Relaxed structures from a DFT study of Ag on C's site in Si2CN4 (Aea2)

They can include metastable forms and reference structures, such as a clean host or a free molecule. Learned potentials proposed many of the starting structures, and made any amorphous part.

A periodic cell (1 Ag, 11 C, 48 N and 24 Si atoms, charge -2, net moment 1 μB), relaxed in DD-RSH-CAM:
84
Lattice="10.9346 0 0 5.4673 -6.963 -7.2743 5.4673 6.963 -7.2743" pbc="T T T"
C 16.414 0 -14.37
Ag 10.799 -0.053 -13.556
C 13.798 0.048 -11.9
N 13.726 1.236 -11.894
N 13.91 -1.143 -11.842
N 18.928 1.165 -11.771
C 19.044 -0.037 -11.734
N 19.148 -1.214 -11.625
Si 7.746 -4.041 -9.751
Si 10.478 -2.821 -9.772
Si 11.414 2.834 -9.756
Si 13.179 -4.188 -9.72
Si 15.901 -2.816 -9.693
C 10.938 0.009 -9.656
N 10.956 1.202 -9.67
Si 16.909 2.84 -9.682
Si 14.139 4.065 -9.727
Si 8.707 4.204 -9.712
N 10.922 -1.184 -9.618
C 16.405 0.01 -9.464
N 16.159 -1.158 -9.437
N 16.646 1.176 -9.439
N 8.99 -3.12 -8.967
N 12.909 3.112 -8.958
N 10.205 3.784 -8.952
N 11.69 -3.769 -8.948
N 17.169 -3.702 -8.927
N 14.413 -3.269 -8.943
N 7.475 3.28 -8.949
N 15.641 3.719 -8.927
N 12.827 0.861 -7.383
Si 11.507 -4.155 -7.281
Si 14.202 -2.896 -7.281
Si 8.93 -2.616 -7.334
N 8.893 -0.935 -7.276
Si 12.984 2.554 -7.317
Si 7.668 2.908 -7.285
Si 10.4 4.15 -7.28
Si 6.175 -3.853 -7.218
C 13.296 -0.216 -7.227
C 8.499 0.182 -7.191
Si 15.629 3.837 -7.188
N 11.07 -5.777 -7.079
N 8.138 1.306 -7.077
N 10.813 5.78 -7.075
N 13.726 -1.311 -7.046
N 13.026 -3.893 -6.51
N 7.625 -3.282 -6.523
N 10.344 -3.152 -6.519
N 15.723 -3.091 -6.525
N 6.169 3.132 -6.536
N 11.568 3.159 -6.523
N 8.877 3.874 -6.521
N 14.327 2.978 -6.449
N 15.213 5.198 -6.353
N 6.302 -5.246 -6.246
Si 14.358 4.258 -5.108
Si 7.559 -4.193 -5.024
Si 6.044 2.81 -4.859
Si 13.125 -4.195 -4.812
Si 4.897 -2.766 -4.84
Si 10.368 -2.823 -4.823
Si 11.525 2.839 -4.827
Si 8.764 4.188 -4.835
N 10.722 -1.169 -4.581
N 5.142 -1.122 -4.588
C 5.486 0.018 -4.612
C 10.934 0.008 -4.605
N 5.835 1.152 -4.583
N 11.144 1.183 -4.583
N 11.614 -3.761 -4.079
N 6.158 -3.654 -4.098
N 3.4 -3.185 -4.096
N 8.859 -3.232 -4.117
N 7.553 3.213 -4.1
N 13.01 3.257 -4.121
N 4.8 3.685 -4.103
N 10.266 3.778 -4.085
C 8.168 -0.06 -2.255
N 8.288 -1.242 -2.243
N 2.918 -1.11 -2.228
C 2.766 0.078 -2.234
N 8.039 1.131 -2.234
N 2.614 1.259 -2.19

A periodic cell (1 Ag, 11 C, 48 N and 24 Si atoms, charge -3), relaxed in DD-RSH-CAM with forces of up to 0.15 eV/Å left:
84
Lattice="10.9346 0 0 5.4673 -6.963 -7.2743 5.4673 6.963 -7.2743" pbc="T T T"
C 16.386 -0.003 -14.36
Ag 10.918 -0.003 -13.532
N 13.923 -1.165 -11.809
N 18.86 1.164 -11.808
C 13.721 0.019 -11.711
C 19.051 -0.021 -11.714
N 19.211 -1.186 -11.554
N 13.551 1.182 -11.549
Si 7.727 -4.03 -9.752
Si 10.453 -2.823 -9.76
Si 11.383 2.82 -9.76
Si 14.109 4.026 -9.752
Si 13.151 -4.208 -9.713
Si 15.889 -2.843 -9.681
Si 16.882 2.838 -9.68
Si 8.685 4.205 -9.712
N 10.949 -1.196 -9.618
C 10.919 -0.002 -9.634
N 10.889 1.192 -9.618
C 16.385 -0.002 -9.466
N 16.141 -1.17 -9.444
N 16.63 1.166 -9.44
N 12.874 3.107 -8.951
N 11.659 -3.785 -8.942
N 17.157 -3.722 -8.92
N 14.387 -3.286 -8.943
N 8.961 -3.109 -8.949
N 7.449 3.283 -8.943
N 15.614 3.718 -8.921
N 10.177 3.779 -8.941
N 12.84 0.87 -7.356
Si 11.464 -4.153 -7.272
Si 14.192 -2.915 -7.278
Si 8.87 -2.573 -7.309
N 9 -0.874 -7.347
Si 12.967 2.569 -7.311
Si 7.644 2.911 -7.278
Si 10.373 4.146 -7.272
Si 6.22 -3.891 -7.181
C 13.304 -0.214 -7.223
C 8.533 0.21 -7.222
Si 15.617 3.886 -7.182
N 11.027 -5.78 -7.066
N 13.734 -1.311 -7.064
N 8.1 1.307 -7.07
N 10.811 5.773 -7.07
N 12.982 -3.876 -6.509
N 10.297 -3.157 -6.519
N 15.691 -3.144 -6.534
N 7.534 -3.044 -6.452
N 14.302 3.041 -6.452
N 6.145 3.139 -6.533
N 11.54 3.15 -6.518
N 8.855 3.871 -6.508
N 6.596 -5.26 -6.327
N 15.239 5.253 -6.328
Si 7.47 -4.301 -5.097
Si 14.366 4.298 -5.096
Si 4.884 -2.8 -4.859
Si 6.018 2.797 -4.858
Si 13.095 -4.182 -4.815
Si 10.322 -2.843 -4.822
Si 11.515 2.835 -4.821
Si 8.743 4.18 -4.815
N 10.665 -1.173 -4.586
N 5.108 -1.139 -4.612
C 5.451 0 -4.633
C 10.919 -0.005 -4.608
N 5.794 1.138 -4.601
N 11.173 1.164 -4.585
N 11.592 -3.754 -4.075
N 6.12 -3.678 -4.09
N 8.847 -3.301 -4.122
N 3.372 -3.182 -4.097
N 7.53 3.183 -4.097
N 12.989 3.295 -4.122
N 4.783 3.677 -4.09
N 10.244 3.746 -4.074
N 8.256 -1.267 -2.281
C 8.133 -0.086 -2.267
C 2.77 0.083 -2.264
N 2.645 1.263 -2.282
N 2.904 -1.11 -2.214
N 8 1.107 -2.221

A periodic cell (1 Ag, 11 C, 48 N and 24 Si atoms, charge -2, net moment 1 μB), relaxed in DD-RSH-CAM:
84
Lattice="10.9346 0 0 5.4673 -6.963 -7.2743 5.4673 6.963 -7.2743" pbc="T T T"
C 16.395 0.001 -14.36
Ag 10.754 -0.065 -13.562
C 13.771 0.044 -11.887
N 13.684 1.231 -11.864
N 13.897 -1.145 -11.845
N 18.876 1.155 -11.796
C 19.048 -0.037 -11.699
N 19.206 -1.201 -11.544
Si 7.733 -4.034 -9.75
Si 10.466 -2.82 -9.763
Si 13.164 -4.19 -9.71
Si 15.885 -2.814 -9.69
N 10.916 1.199 -9.673
Si 11.391 2.829 -9.75
Si 16.891 2.844 -9.677
Si 14.119 4.061 -9.718
Si 8.69 4.206 -9.706
N 10.927 -1.187 -9.591
C 10.921 0.005 -9.644
C 16.392 0.012 -9.461
N 16.148 -1.156 -9.44
N 16.632 1.178 -9.431
N 8.976 -3.121 -8.957
N 12.888 3.104 -8.953
N 11.674 -3.772 -8.938
N 17.156 -3.7 -8.925
N 14.396 -3.263 -8.936
N 7.455 3.288 -8.94
N 15.62 3.714 -8.915
N 10.187 3.787 -8.943
N 12.779 0.85 -7.388
Si 11.492 -4.156 -7.271
Si 14.189 -2.889 -7.273
Si 8.914 -2.619 -7.322
Si 12.967 2.543 -7.31
Si 7.649 2.912 -7.279
Si 10.384 4.151 -7.272
Si 6.157 -3.865 -7.214
N 8.86 -0.94 -7.25
C 13.276 -0.215 -7.222
C 8.467 0.179 -7.181
Si 15.599 3.824 -7.175
N 11.044 -5.776 -7.071
N 8.104 1.304 -7.082
N 10.801 5.78 -7.062
N 13.741 -1.294 -7.029
N 13.007 -3.878 -6.504
N 7.613 -3.305 -6.519
N 10.331 -3.148 -6.51
N 15.707 -3.099 -6.521
N 6.153 3.143 -6.527
N 11.553 3.158 -6.517
N 8.863 3.869 -6.514
N 14.315 2.944 -6.436
N 15.154 5.189 -6.352
N 6.27 -5.262 -6.25
Si 14.34 4.252 -5.086
Si 7.544 -4.191 -5.007
Si 6.027 2.806 -4.852
Si 13.108 -4.196 -4.809
Si 4.882 -2.771 -4.836
Si 10.354 -2.819 -4.814
Si 11.511 2.844 -4.823
Si 8.746 4.183 -4.828
N 10.692 -1.16 -4.572
N 5.125 -1.127 -4.581
C 5.47 0.013 -4.609
C 10.923 0.013 -4.595
N 5.822 1.145 -4.585
N 11.153 1.184 -4.572
N 11.602 -3.753 -4.071
N 6.14 -3.658 -4.091
N 3.383 -3.186 -4.09
N 8.847 -3.236 -4.109
N 7.537 3.206 -4.092
N 12.993 3.281 -4.119
N 4.787 3.68 -4.091
N 10.248 3.775 -4.081
N 8.258 -1.246 -2.24
N 2.906 -1.106 -2.224
C 8.149 -0.063 -2.246
C 2.755 0.083 -2.239
N 8.031 1.13 -2.219
N 2.607 1.264 -2.207

A periodic cell (12 C, 48 N and 24 Si atoms), relaxed in DD-RSH-CAM with forces of up to 0.16 eV/Å left:
84
Lattice="10.9346 0 0 5.4673 -6.963 -7.2743 5.4673 6.963 -7.2743" pbc="T T T"
C 10.94 0.023 -14.348
C 16.412 0.01 -14.346
N 13.869 -1.153 -11.915
N 19.337 -1.164 -11.893
C 13.676 0.022 -11.931
C 19.143 0.012 -11.919
N 13.479 1.197 -11.913
N 18.948 1.187 -11.903
Si 7.68 -4.129 -9.692
Si 13.145 -4.133 -9.697
Si 10.417 -2.805 -9.695
Si 15.876 -2.801 -9.691
Si 11.47 2.833 -9.694
Si 16.942 2.834 -9.69
Si 8.739 4.161 -9.694
Si 14.204 4.159 -9.694
N 10.771 -1.165 -9.492
N 16.198 -1.157 -9.473
C 10.946 0.014 -9.504
C 16.404 0.018 -9.494
N 11.12 1.194 -9.475
N 16.607 1.192 -9.475
N 11.643 -3.751 -8.935
N 17.112 -3.737 -8.935
N 8.914 -3.187 -8.936
N 14.374 -3.194 -8.935
N 7.51 3.221 -8.932
N 12.974 3.215 -8.936
N 10.243 3.779 -8.935
N 15.708 3.776 -8.935
Si 6.009 -4.124 -7.269
Si 11.476 -4.136 -7.268
Si 8.751 -2.796 -7.27
Si 14.203 -2.805 -7.269
Si 7.67 2.839 -7.265
Si 13.144 2.831 -7.268
Si 10.412 4.158 -7.268
Si 15.873 4.168 -7.27
N 11.138 -5.777 -7.054
N 13.859 -1.164 -7.053
N 8.453 -1.143 -7.069
C 8.209 0.024 -7.071
C 13.674 0.013 -7.073
N 13.488 1.19 -7.052
N 16.191 5.814 -7.062
N 5.688 -5.768 -7.046
N 7.966 1.192 -7.031
N 10.75 5.798 -7.048
N 12.978 -3.751 -6.509
N 7.51 -3.723 -6.51
N 10.247 -3.195 -6.508
N 15.707 -3.188 -6.511
N 6.172 3.238 -6.508
N 11.64 3.214 -6.509
N 8.91 3.771 -6.509
N 14.372 3.778 -6.51
Si 7.679 -4.122 -4.847
Si 13.145 -4.134 -4.841
Si 4.942 -2.799 -4.845
Si 10.415 -2.804 -4.843
Si 6.006 2.837 -4.845
Si 11.471 2.831 -4.841
Si 8.741 4.166 -4.845
Si 14.205 4.158 -4.841
C 5.474 0.019 -4.652
N 5.271 -1.156 -4.632
N 10.759 -1.164 -4.631
C 10.941 0.014 -4.647
N 5.677 1.194 -4.632
N 11.122 1.192 -4.622
N 6.175 -3.739 -4.085
N 11.644 -3.745 -4.082
N 3.443 -3.193 -4.085
N 8.909 -3.185 -4.086
N 7.507 3.229 -4.086
N 12.976 3.214 -4.085
N 4.773 3.77 -4.085
N 10.243 3.778 -4.085
N 2.932 -1.161 -2.205
N 8.395 -1.165 -2.192
C 2.74 0.016 -2.222
C 8.206 0.011 -2.226
N 2.547 1.192 -2.198
N 8.017 1.188 -2.221

A periodic cell (1 Ag, 11 C, 48 N and 24 Si atoms, charge +1, net moment 2 μB), relaxed in HSE06:
84
Lattice="10.9346 0 0 5.4673 -6.963 -7.2743 5.4673 6.963 -7.2743" pbc="T T T"
C 16.381 0.017 -14.328
Ag 10.972 -0.397 -12.991
N 19.508 -1.136 -11.978
C 13.722 0.042 -11.891
C 19.142 0.015 -11.926
N 13.481 1.219 -11.924
N 13.935 -1.135 -11.815
N 18.842 1.167 -11.845
Si 7.667 -4.118 -9.708
Si 13.139 -4.133 -9.69
Si 10.401 -2.818 -9.706
Si 15.852 -2.807 -9.71
Si 11.404 2.83 -9.725
Si 16.918 2.8 -9.738
Si 8.688 4.173 -9.717
Si 14.136 4.155 -9.728
N 10.806 -1.185 -9.537
C 10.913 0.009 -9.512
C 16.407 -0.007 -9.467
N 11.021 1.203 -9.47
N 16.234 -1.191 -9.431
N 16.583 1.177 -9.448
N 11.617 -3.78 -8.951
N 17.076 -3.77 -8.956
N 8.883 -3.146 -8.958
N 7.48 3.192 -8.969
N 12.915 3.193 -8.978
N 15.639 3.705 -9.007
N 10.2 3.804 -8.964
N 14.351 -3.171 -8.942
Si 15.777 3.989 -7.361
Si 11.447 -4.141 -7.278
Si 5.997 -3.992 -7.275
Si 8.749 -2.772 -7.288
Si 14.155 -2.788 -7.28
Si 7.711 2.843 -7.308
Si 13.063 2.808 -7.31
Si 10.384 4.174 -7.291
C 8.198 0.035 -7.061
C 13.593 0.005 -7.069
N 13.461 1.195 -7.065
N 11.045 -5.756 -7.017
N 13.721 -1.184 -7.023
N 8.397 -1.143 -7.041
N 7.993 1.216 -7.028
N 10.785 5.789 -7.036
N 5.539 -5.615 -6.755
N 6.133 4.82 -6.717
N 14.304 3.759 -6.559
N 12.974 -3.805 -6.539
N 7.506 -3.708 -6.535
N 10.246 -3.148 -6.535
N 15.688 -3.074 -6.535
N 6.191 3.211 -6.478
N 11.582 3.187 -6.538
N 8.884 3.809 -6.522
Si 7.646 -4.107 -4.867
Si 13.095 -4.142 -4.862
Si 10.378 -2.781 -4.86
Si 11.454 2.835 -4.858
Si 14.206 4.142 -4.874
Si 4.892 -2.793 -4.843
Si 6.015 2.805 -4.781
Si 8.737 4.183 -4.849
N 5.7 1.173 -4.656
N 10.741 -1.159 -4.586
C 5.472 -0.003 -4.615
C 10.941 0.022 -4.61
N 11.144 1.203 -4.58
N 5.25 -1.175 -4.534
N 6.117 -3.777 -4.13
N 11.588 -3.765 -4.121
N 3.389 -3.198 -4.11
N 8.847 -3.131 -4.126
N 7.512 3.236 -4.08
N 12.959 3.248 -4.104
N 4.755 3.731 -4.094
N 10.235 3.784 -4.101
N 2.854 -1.16 -2.231
C 2.707 0.028 -2.229
C 8.211 0.008 -2.18
N 2.564 1.219 -2.184
N 8.037 1.192 -2.202
N 8.393 -1.178 -2.099

A periodic cell (1 Ag, 11 C, 48 N and 24 Si atoms, net moment 3 μB), relaxed in HSE06:
84
Lattice="10.9346 0 0 5.4673 -6.963 -7.2743 5.4673 6.963 -7.2743" pbc="T T T"
C 16.408 0.006 -14.342
N 19.319 -1.2 -11.914
C 13.696 0.037 -11.879
C 19.134 -0.016 -11.908
N 18.938 1.164 -11.863
N 13.863 -1.151 -11.845
N 13.557 1.227 -11.843
Si 7.672 -4.153 -9.685
Si 13.109 -4.121 -9.723
Si 15.872 -2.853 -9.691
Si 10.401 -2.797 -9.714
Si 11.462 2.843 -9.708
Si 16.957 2.763 -9.714
Si 8.718 4.138 -9.695
Si 14.229 4.128 -9.69
N 10.744 -1.161 -9.481
C 10.942 0.022 -9.497
C 16.41 -0.047 -9.463
N 16.658 1.123 -9.47
N 11.142 1.203 -9.456
N 16.163 -1.218 -9.405
N 8.901 -3.182 -8.953
N 15.707 3.666 -8.95
N 17.099 -3.788 -8.933
N 11.626 -3.744 -8.946
N 14.369 -3.267 -8.938
N 7.512 3.163 -8.941
N 12.963 3.24 -8.942
N 10.234 3.782 -8.944
Si 11.471 -4.136 -7.276
Si 8.751 -2.815 -7.277
Si 14.187 -2.809 -7.282
Si 7.706 2.786 -7.269
Si 13.131 2.827 -7.278
Si 15.926 3.995 -7.27
Si 10.395 4.154 -7.273
Si 5.987 -4.115 -7.228
N 5.792 5.532 -7.175
N 11.115 -5.771 -7.059
N 13.706 -1.195 -7.126
C 8.31 0.006 -7.064
C 13.606 -0.001 -7.116
N 8.235 1.2 -7.053
N 13.492 1.192 -7.065
N 8.406 -1.186 -7.023
N 10.781 5.782 -7.035
N 5.508 -5.619 -6.595
N 12.992 -3.802 -6.526
N 7.527 -3.744 -6.523
N 10.259 -3.181 -6.518
N 15.714 -3.057 -6.533
N 6.156 2.963 -6.522
N 11.624 3.195 -6.52
N 8.88 3.811 -6.52
N 14.38 3.752 -6.525
Si 13.139 -4.165 -4.851
Si 7.664 -4.126 -4.855
Si 14.21 4.128 -4.854
Si 8.735 4.184 -4.85
Si 4.918 -2.802 -4.84
Si 10.412 -2.815 -4.844
Si 6.007 2.775 -4.827
Si 11.469 2.823 -4.846
N 10.807 -1.189 -4.593
C 10.957 0 -4.621
N 11.103 1.19 -4.589
N 5.241 -1.178 -4.502
C 5.442 0.001 -4.505
N 5.645 1.18 -4.432
N 11.623 -3.799 -4.105
N 6.164 -3.733 -4.094
N 3.416 -3.207 -4.093
N 8.882 -3.133 -4.097
N 7.511 3.218 -4.108
N 12.985 3.175 -4.093
N 4.793 3.78 -4.114
N 10.245 3.781 -4.098
N 7.865 1.141 -2.336
N 2.881 -1.196 -2.193
C 2.719 -0.009 -2.189
C 8.188 -0.002 -2.246
N 2.557 1.179 -2.148
N 8.58 -1.142 -2.049
Ag 9.951 0.084 -0.533

A periodic cell (1 Ag, 11 C, 48 N and 24 Si atoms, charge -1, net moment 2 μB), relaxed in HSE06 with forces of up to 0.16 eV/Å left:
84
Lattice="10.9346 0 0 5.4673 -6.963 -7.2743 5.4673 6.963 -7.2743" pbc="T T T"
C 16.389 -0.051 -14.354
Ag 11.57 0.105 -14.078
N 19.189 -1.312 -11.964
C 19.091 -0.119 -11.938
N 18.977 1.076 -11.854
N 13.871 -1.14 -11.763
C 13.752 0.067 -11.716
N 13.646 1.254 -11.606
Si 10.439 -2.849 -9.783
Si 11.383 2.794 -9.762
Si 13.122 -4.235 -9.738
Si 7.696 -4.109 -9.678
Si 15.837 -2.869 -9.693
N 10.951 -1.238 -9.708
C 10.948 -0.038 -9.658
Si 16.901 2.741 -9.707
Si 14.125 4.019 -9.747
Si 8.67 4.149 -9.72
N 10.95 1.16 -9.577
N 16.098 -1.228 -9.383
C 16.406 -0.069 -9.424
N 16.73 1.083 -9.403
N 11.614 -3.845 -8.976
N 14.348 -3.313 -8.955
N 8.923 -3.088 -8.981
N 12.876 3.1 -8.966
N 15.609 3.592 -8.971
N 10.169 3.745 -8.956
N 17.12 -3.735 -8.914
N 7.442 3.23 -8.95
N 9.138 -0.835 -7.368
Si 11.443 -4.207 -7.297
Si 14.141 -2.936 -7.295
Si 8.922 -2.515 -7.342
Si 12.982 2.657 -7.313
Si 7.639 2.89 -7.277
Si 15.735 3.94 -7.283
Si 10.354 4.118 -7.283
Si 6.2 -3.701 -7.195
C 8.611 0.23 -7.196
N 13.184 0.994 -7.154
N 10.996 -5.818 -7.053
N 13.612 -1.355 -7.077
C 13.415 -0.177 -7.137
N 10.853 5.716 -7.059
N 8.133 1.306 -6.987
N 15.947 5.496 -6.776
N 12.978 -3.957 -6.544
N 10.29 -3.193 -6.537
N 15.66 -3.137 -6.53
N 7.553 -2.938 -6.467
N 6.104 3.062 -6.548
N 11.507 3.086 -6.52
N 14.254 3.458 -6.528
N 8.819 3.906 -6.524
N 6.733 -5.084 -6.356
Si 7.567 -4.166 -5.029
Si 13.1 -4.269 -4.854
Si 6 2.758 -4.872
Si 14.159 4.024 -4.912
Si 10.365 -2.892 -4.838
Si 4.846 -2.821 -4.841
Si 11.414 2.748 -4.829
Si 8.703 4.207 -4.825
N 5.074 -1.174 -4.564
C 10.921 -0.075 -4.565
C 5.412 -0.027 -4.588
N 5.743 1.122 -4.554
N 10.801 -1.268 -4.54
N 11.047 1.121 -4.534
N 11.58 -3.899 -4.115
N 6.112 -3.712 -4.116
N 3.343 -3.246 -4.106
N 8.841 -3.224 -4.144
N 12.932 3.12 -4.087
N 7.49 3.192 -4.115
N 4.73 3.656 -4.141
N 10.216 3.749 -4.094
N 7.992 1.083 -2.266
N 8.334 -1.292 -2.157
N 2.895 -1.158 -2.233
C 8.165 -0.108 -2.234
C 2.765 0.035 -2.211
N 2.647 1.228 -2.141

A periodic cell (1 Ag, 11 C, 48 N and 24 Si atoms, charge +1, net moment 2 μB), relaxed in HSE06 with forces of up to 0.14 eV/Å left:
84
Lattice="10.9346 0 0 5.4673 -6.963 -7.2743 5.4673 6.963 -7.2743" pbc="T T T"
C 16.409 0.005 -14.34
N 13.859 -1.156 -11.854
N 19.326 -1.191 -11.907
C 13.698 0.032 -11.868
C 19.135 -0.007 -11.904
N 18.94 1.173 -11.87
N 13.551 1.222 -11.821
Si 7.677 -4.162 -9.686
Si 13.091 -4.098 -9.715
Si 15.87 -2.858 -9.692
Si 10.381 -2.784 -9.701
Si 16.969 2.748 -9.714
Si 11.468 2.839 -9.702
Si 8.72 4.134 -9.696
Si 14.241 4.125 -9.695
N 10.717 -1.152 -9.451
C 16.415 -0.061 -9.451
C 10.947 0.024 -9.469
N 16.657 1.111 -9.476
N 16.174 -1.233 -9.369
N 11.18 1.2 -9.432
N 17.083 -3.829 -8.937
N 11.608 -3.742 -8.944
N 14.37 -3.283 -8.933
N 8.882 -3.176 -8.945
N 7.521 3.151 -8.939
N 12.968 3.268 -8.942
N 15.718 3.666 -8.949
N 10.237 3.782 -8.948
Si 11.458 -4.134 -7.269
Si 8.733 -2.823 -7.271
Si 14.177 -2.813 -7.281
Si 7.722 2.783 -7.27
Si 13.13 2.829 -7.28
Si 15.893 3.989 -7.278
Si 10.407 4.152 -7.276
Si 5.997 -4.108 -7.243
N 5.723 5.601 -7.177
N 11.11 -5.771 -7.058
N 13.751 -1.187 -7.13
C 13.647 0.008 -7.12
N 13.54 1.203 -7.073
N 8.332 -1.21 -6.992
C 8.246 -0.016 -7.036
N 8.167 1.18 -7.023
N 10.794 5.779 -7.036
N 5.418 -5.663 -6.662
N 7.521 -3.794 -6.518
N 12.981 -3.793 -6.521
N 10.242 -3.179 -6.516
N 15.704 -3.114 -6.524
N 6.179 3.069 -6.515
N 11.628 3.185 -6.517
N 8.893 3.803 -6.522
N 14.371 3.778 -6.523
Si 8.743 4.185 -4.854
Si 13.133 -4.157 -4.848
Si 7.668 -4.136 -4.838
Si 4.923 -2.806 -4.834
Si 10.412 -2.81 -4.848
Si 6.008 2.803 -4.822
Si 11.468 2.819 -4.844
Si 14.206 4.138 -4.841
N 5.259 -1.171 -4.559
N 10.814 -1.189 -4.589
C 5.46 0.008 -4.562
C 10.961 0.001 -4.615
N 11.1 1.191 -4.571
N 5.671 1.188 -4.496
N 11.616 -3.799 -4.1
N 6.162 -3.749 -4.095
N 3.417 -3.199 -4.095
N 8.875 -3.122 -4.1
N 7.517 3.219 -4.1
N 12.985 3.174 -4.091
N 4.79 3.79 -4.104
N 10.248 3.786 -4.097
C 8.2 -0.003 -2.25
N 7.867 1.135 -2.312
N 2.868 -1.203 -2.187
C 2.723 -0.015 -2.186
N 2.565 1.174 -2.135
N 8.689 -1.113 -2.022
Ag 10.022 0.082 -0.675

A periodic cell (1 Ag, 11 C, 48 N and 24 Si atoms, charge -2, net moment 1 μB), relaxed in HSE06 with forces of up to 0.11 eV/Å left:
84
Lattice="10.9346 0 0 5.4673 -6.963 -7.2743 5.4673 6.963 -7.2743" pbc="T T T"
C 16.39 -0.003 -14.354
Ag 11.085 0.045 -13.564
N 19.042 -1.256 -11.867
C 18.998 -0.058 -11.871
N 18.913 1.141 -11.8
N 13.857 -1.156 -11.726
C 13.762 0.054 -11.692
N 13.672 1.24 -11.582
Si 10.454 -2.832 -9.766
Si 11.389 2.815 -9.783
Si 14.115 4.04 -9.765
Si 13.156 -4.204 -9.728
Si 7.735 -4.064 -9.742
Si 15.895 -2.846 -9.687
N 10.959 -1.212 -9.666
C 10.932 -0.01 -9.653
Si 16.9 2.82 -9.699
Si 8.695 4.189 -9.732
N 10.904 1.189 -9.608
N 16.174 -1.188 -9.397
C 16.396 -0.01 -9.425
N 16.624 1.17 -9.392
N 11.652 -3.804 -8.967
N 14.384 -3.273 -8.963
N 8.945 -3.079 -8.975
N 12.89 3.087 -8.985
N 7.465 3.259 -8.958
N 15.641 3.741 -8.951
N 10.191 3.784 -8.962
N 17.156 -3.756 -8.943
N 9.073 -0.836 -7.378
Si 11.458 -4.156 -7.29
Si 14.2 -2.935 -7.29
Si 8.883 -2.532 -7.327
N 12.961 0.913 -7.269
Si 12.937 2.598 -7.343
Si 7.667 2.919 -7.286
Si 10.369 4.157 -7.288
Si 6.254 -3.868 -7.202
C 13.365 -0.207 -7.165
C 8.592 0.243 -7.202
Si 15.685 3.898 -7.236
N 10.999 -5.771 -7.052
N 10.858 5.763 -7.063
N 13.733 -1.335 -7.023
N 8.152 1.338 -6.992
N 15.706 -3.175 -6.555
N 12.993 -3.918 -6.538
N 10.306 -3.14 -6.536
N 7.53 -2.96 -6.463
N 6.137 3.117 -6.55
N 11.512 3.124 -6.53
N 14.244 3.284 -6.54
N 8.836 3.94 -6.525
N 6.709 -5.235 -6.371
N 15.541 5.291 -6.256
Si 7.531 -4.25 -5.111
Si 14.303 4.194 -5.036
Si 4.894 -2.822 -4.881
Si 6.034 2.778 -4.863
Si 13.105 -4.199 -4.841
Si 10.345 -2.841 -4.835
Si 11.498 2.821 -4.827
Si 8.743 4.213 -4.818
N 5.099 -1.16 -4.606
C 5.448 -0.018 -4.634
C 10.932 -0.01 -4.573
N 5.792 1.13 -4.606
N 10.747 -1.197 -4.55
N 11.12 1.177 -4.542
N 11.593 -3.805 -4.101
N 6.137 -3.696 -4.118
N 3.379 -3.205 -4.118
N 8.845 -3.241 -4.144
N 7.539 3.179 -4.118
N 13.018 3.214 -4.138
N 4.774 3.662 -4.112
N 10.262 3.786 -4.094
N 8.267 -1.276 -2.172
N 2.882 -1.134 -2.223
C 8.148 -0.085 -2.226
C 2.787 0.067 -2.246
N 8.024 1.113 -2.227
N 2.703 1.26 -2.231

A periodic cell (1 Ag, 11 C, 48 N and 24 Si atoms, charge +1, net moment 2 μB), relaxed in DD-RSH-CAM with forces of up to 0.13 eV/Å left:
84
Lattice="10.9346 0 0 5.4673 -6.963 -7.2743 5.4673 6.963 -7.2743" pbc="T T T"
C 16.38 0.017 -14.351
Ag 10.97 -0.414 -12.811
N 19.54 -1.125 -12.011
C 19.144 0.013 -11.953
N 13.44 1.209 -11.965
N 13.937 -1.123 -11.857
C 13.707 0.044 -11.928
N 18.814 1.15 -11.876
Si 7.671 -4.112 -9.699
Si 13.143 -4.137 -9.681
Si 10.408 -2.82 -9.698
Si 15.851 -2.798 -9.704
Si 11.403 2.835 -9.715
Si 16.917 2.805 -9.726
Si 8.682 4.175 -9.706
Si 14.141 4.15 -9.709
N 10.786 -1.177 -9.56
N 16.191 -1.17 -9.466
C 10.914 0.009 -9.537
C 16.395 0.002 -9.5
N 11.042 1.194 -9.508
N 16.602 1.173 -9.488
N 7.469 3.212 -8.951
N 12.903 3.214 -8.959
N 15.629 3.678 -8.979
N 11.633 -3.758 -8.935
N 17.097 -3.718 -8.939
N 8.903 -3.169 -8.94
N 14.367 -3.2 -8.925
N 10.187 3.786 -8.948
Si 11.45 -4.141 -7.269
Si 6.011 -3.943 -7.267
Si 8.763 -2.764 -7.28
Si 14.155 -2.793 -7.273
Si 7.709 2.84 -7.298
Si 13.054 2.801 -7.299
Si 15.775 3.951 -7.334
Si 10.381 4.174 -7.282
N 13.728 -1.183 -7.06
N 8.459 -1.124 -7.076
C 8.229 0.041 -7.092
C 13.576 -0.004 -7.1
N 7.997 1.208 -7.066
N 13.418 1.175 -7.101
N 10.759 5.799 -7.061
N 11.07 -5.766 -7.045
N 5.611 -5.612 -6.816
N 6.1 4.786 -6.678
N 12.967 -3.79 -6.518
N 7.504 -3.655 -6.511
N 10.242 -3.171 -6.513
N 15.679 -3.082 -6.513
N 6.198 3.191 -6.465
N 11.588 3.209 -6.518
N 14.308 3.715 -6.535
N 8.888 3.794 -6.508
Si 7.647 -4.098 -4.856
Si 14.21 4.139 -4.864
Si 13.095 -4.142 -4.848
Si 4.89 -2.786 -4.827
Si 10.381 -2.778 -4.847
Si 6.016 2.797 -4.775
Si 11.452 2.839 -4.846
Si 8.73 4.183 -4.843
N 5.719 1.16 -4.656
N 10.7 -1.141 -4.61
C 5.465 -0.003 -4.609
C 10.937 0.026 -4.628
N 11.176 1.194 -4.602
N 5.216 -1.162 -4.528
N 6.125 -3.754 -4.112
N 11.601 -3.738 -4.1
N 3.399 -3.218 -4.09
N 8.865 -3.16 -4.1
N 7.501 3.251 -4.063
N 12.95 3.273 -4.087
N 4.751 3.71 -4.078
N 10.222 3.771 -4.087
N 2.862 -1.15 -2.248
C 2.697 0.029 -2.247
C 8.212 0.004 -2.199
N 2.533 1.212 -2.211
N 8.011 1.177 -2.227
N 8.422 -1.171 -2.122
